{"formula": "ilmenite-type LiNbO3", "sg": "R-3", "case": "Rh substituting for Nb, 1 in 8", "xc": "HSE06 hybrid DFT", "calculated widest gap near the Fermi level [eV]": 2.174, "calculated gap between filled and empty levels [eV]": 1.530, "net spin moment of the cell [μB]": 2, "largest spin moment on one atom [μB]": 1.142, "experiment": "undoped LiNbO3 (R3c): band gap 3.97 eV (optical absorption edge)"}
{"formula": "K3Au3As2", "sg": "R-3m", "case": "Mg substituting for Au, 1 in 12", "xc": "TM", "calculated widest gap near the Fermi level [eV]": 0.985, "calculated gap between filled and empty levels [eV]": 0.000}
{"formula": "Cd2HgZn2Te5", "sg": "Cm", "case": "In substituting for Cd (site 1 of 2), 1 in 6", "xc": "HSE06 hybrid DFT", "calculated widest gap near the Fermi level [eV]": 0.740, "calculated gap between filled and empty levels [eV]": 0.000}
{"formula": "Ba5Ta4O15", "sg": "P-3m1", "xc": "HSE06 hybrid DFT", "calculated widest gap near the Fermi level [eV]": 4.544, "calculated gap between filled and empty levels [eV]": 4.544, "experiment": "band gap 3.98 eV (powder, UV-vis diffuse reflectance)"}
{"formula": "Ac2PH2Br", "sg": "No. 164", "case": "neutral Ac monovacancy, 24-atom supercell", "xc": "optB88-vdW", "calculated widest gap near the Fermi level [eV]": 1.472, "calculated gap between filled and empty levels [eV]": 0.000}
{"formula": "HCuOF", "sg": "P21/c", "xc": "DFT-LDA", "remark": "doubtful: the run may have ended in a false, metastable or unconverged electronic or spin state", "calculated widest gap near the Fermi level [eV]": 2.266, "calculated gap between filled and empty levels [eV]": 0.000}
{"formula": "NiWO4", "sg": "P2/c", "case": "Li substituting for Ni, 1 in 4", "xc": "GGA-PBEsol", "remark": "not the ground state; doubtful", "calculated widest gap near the Fermi level [eV]": 0.483, "experiment": "NiWO4 (P2/c): optical gap 3.0 eV (from a Tauc plot that assumes an indirect gap, at room temperature, by optical absorption, on a platelet of compacted powder)"}
{"formula": "Ag2CuPTe4", "sg": "No. 82", "xc": "r2SCAN0", "calculated widest gap near the Fermi level [eV]": 1.533, "calculated gap between filled and empty levels [eV]": 1.533}
{"formula": "cubic BaSnO3", "sg": "Pm-3m", "xc": "r2SCAN0", "calculated widest gap near the Fermi level [eV]": 3.766, "calculated gap between filled and empty levels [eV]": 3.766, "experiment": "band gap 3.1 eV (perovskite)"}
{"formula": "Bi2Sb2STe5", "sg": "P-1", "case": "P substituting for Sb, 1 in 6", "xc": "HSE06+D3(BJ)", "calculated widest gap near the Fermi level [eV]": 0.413, "calculated gap between filled and empty levels [eV]": 0.413}
{"formula": "Ba2FeGe2O7", "sg": "P-421m", "case": "Bi substituting for Ge, 1 in 8", "xc": "r2SCAN+rVV10", "calculated widest gap near the Fermi level [eV]": 1.677, "calculated gap between filled and empty levels [eV]": 0.000}
{"formula": "BaIn2S2Se2", "sg": "No. 66", "xc": "SCAN+rVV10", "calculated widest gap near the Fermi level [eV]": 2.447, "calculated gap between filled and empty levels [eV]": 2.447}
{"formula": "Sr2CdO3", "sg": "No. 71", "xc": "HSE06 hybrid DFT", "calculated widest gap near the Fermi level [eV]": 3.254, "calculated gap between filled and empty levels [eV]": 3.254}
{"formula": "AgInGeSe4", "sg": "I-4", "xc": "GGA-PBEsol", "calculated widest gap near the Fermi level [eV]": 0.778, "calculated gap between filled and empty levels [eV]": 0.778, "experiment": "AgInGeSe4 (tetragonal): band gap 1.58 eV"}
{"formula": "wolframite-type MgWO4", "sg": "No. 13", "case": "Sr dopant on a Mg site, Sr doping level: 25%", "xc": "HSE06 hybrid DFT", "calculated widest gap near the Fermi level [eV]": 4.971, "calculated gap between filled and empty levels [eV]": 4.971, "experiment": "MgWO4 (P2/c): optical gap 4.17 eV (at an unstated temperature, by ultraviolet–visible spectroscopy, on a sample made by solid-state reaction)"}
{"formula": "BaV3O8", "sg": "No. 11", "xc": "HSE06 hybrid DFT", "remark": "doubtful", "calculated widest gap near the Fermi level [eV]": 2.801}
{"formula": "Ba3Tb2O5Cl2", "sg": "No. 139", "case": "Lu dopant on a Tb site, 1 in every 4 substituted", "xc": "r2SCAN meta-GGA", "calculated widest gap near the Fermi level [eV]": 2.342}
{"formula": "yavapaiite-type BaZrP2O8", "case": "N dopant on an O site (site 3 of 3), 1 in every 24 substituted", "xc": "WC", "calculated widest gap near the Fermi level [eV]": 2.900, "calculated gap between filled and empty levels [eV]": 0.639}
{"formula": "Cs2MgH4", "sg": "I4/mmm", "case": "neutral O interstitial, 63-atom cell", "xc": "vdW-DF2", "calculated widest gap near the Fermi level [eV]": 3.256, "calculated gap between filled and empty levels [eV]": 3.256}
{"formula": "Sn3O4", "sg": "P21/c", "case": "W substituting for Sn (6-fold site), 1 in 12", "xc": "HSE12s", "remark": "doubtful: the moment doesn't fit the electron count, so bands are partly filled on this k-mesh", "calculated widest gap near the Fermi level [eV]": 1.009, "calculated gap between filled and empty levels [eV]": 0.000, "net spin moment of the cell [μB]": 1.5, "largest spin moment on one atom [μB]": 0.728, "experiment": "Sn3O4 (P21/c): band gap 2.46 eV (powder, nanostructure, UV-vis diffuse reflectance)"}
{"formula": "Ti2HgCl4", "sg": "No. 12", "case": "Br dopant on a Cl site (site 2 of 2), Br doping level: 12.5%", "xc": "HSEsol", "remark": "doubtful: the cells may differ in a second way, such as a distortion that only some of them made, so their differences needn't come from the stated change", "calculated widest gap near the Fermi level [eV]": 0.835, "calculated gap between filled and empty levels [eV]": 0.835}
{"formula": "BeCdSe2", "sg": "No. 33", "xc": "DD-r2SCANH", "calculated widest gap near the Fermi level [eV]": 3.299, "calculated gap between filled and empty levels [eV]": 3.299}
{"formula": "Cd4Hg2Se5Te", "sg": "No. 156", "case": "neutral Hg monovacancy (site 1 of 2), 48-atom supercell", "xc": "HSE06 hybrid DFT", "remark": "doubtful: the run may have ended in a false, metastable or unconverged electronic or spin state", "calculated widest gap near the Fermi level [eV]": 0.749, "calculated gap between filled and empty levels [eV]": 0.000}
{"formula": "ZnS", "sg": "No. 156", "xc": "TASK", "calculated widest gap near the Fermi level [eV]": 3.907, "calculated gap between filled and empty levels [eV]": 3.907, "experiment": "ZnS (zincblende, F-43m): band gap 3.66 eV (300 K)"}
{"formula": "Ba2MgAl2As4", "sg": "P-1", "case": "Na substituting for Mg, 1 in 4", "xc": "r2SCAN+D3(BJ)-ATM", "calculated widest gap near the Fermi level [eV]": 0.451, "calculated gap between filled and empty levels [eV]": 0.000}
{"formula": "Li2PbSnS2Se2", "sg": "C2", "case": "Sb substituting for S, 1 in 8", "xc": "HSE12", "calculated widest gap near the Fermi level [eV]": 1.058, "calculated gap between filled and empty levels [eV]": 1.058, "net spin moment of the cell [μB]": 1, "largest spin moment on one atom [μB]": 0.499}
{"formula": "MnNiF6", "sg": "No. 148", "case": "Sn dopant on a Mn site, 1 in every 4 substituted", "xc": "MVS", "calculated widest gap near the Fermi level [eV]": 0.939, "calculated gap between filled and empty levels [eV]": 0.939}
{"formula": "Si2N2O", "sg": "No. 36", "xc": "r2SCANh", "calculated widest gap near the Fermi level [eV]": 6.438, "calculated gap between filled and empty levels [eV]": 6.438}
{"formula": "BaIn2O4", "sg": "No. 11", "case": "Tl dopant on an In site (site 1 of 2), 1 in every 8 substituted", "xc": "PBE0", "calculated widest gap near the Fermi level [eV]": 3.961, "calculated gap between filled and empty levels [eV]": 3.961, "experiment": "undoped BaIn2O4 (monoclinic, P21/c): band gap 2.8 eV (powder, diffuse reflectance)"}
{"formula": "Cd3PCl3", "sg": "No. 6", "case": "Zn dopant on a Cd site (site 2 of 3), 1 in every 12 substituted", "xc": "r2SCAN meta-GGA", "calculated widest gap near the Fermi level [eV]": 1.615, "calculated gap between filled and empty levels [eV]": 1.615, "experiment": "undoped Cd3PCl3 (phase not stated): optical gap 2.7 eV (UV-visible absorption)"}
{"formula": "K2CdN12", "sg": "C2/m", "case": "neutral K vacancy, 45-atom cell", "xc": "DD-RSH-CAM", "calculated widest gap near the Fermi level [eV]": 4.492, "largest spin moment on one atom [μB]": 0.159}
{"formula": "CaLaCuSe2Te", "sg": "Cmcm", "case": "Pb substituting for Cu, 1 in 6", "xc": "vdW-DF3-opt1", "calculated widest gap near the Fermi level [eV]": 0.534, "calculated gap between filled and empty levels [eV]": 0.000}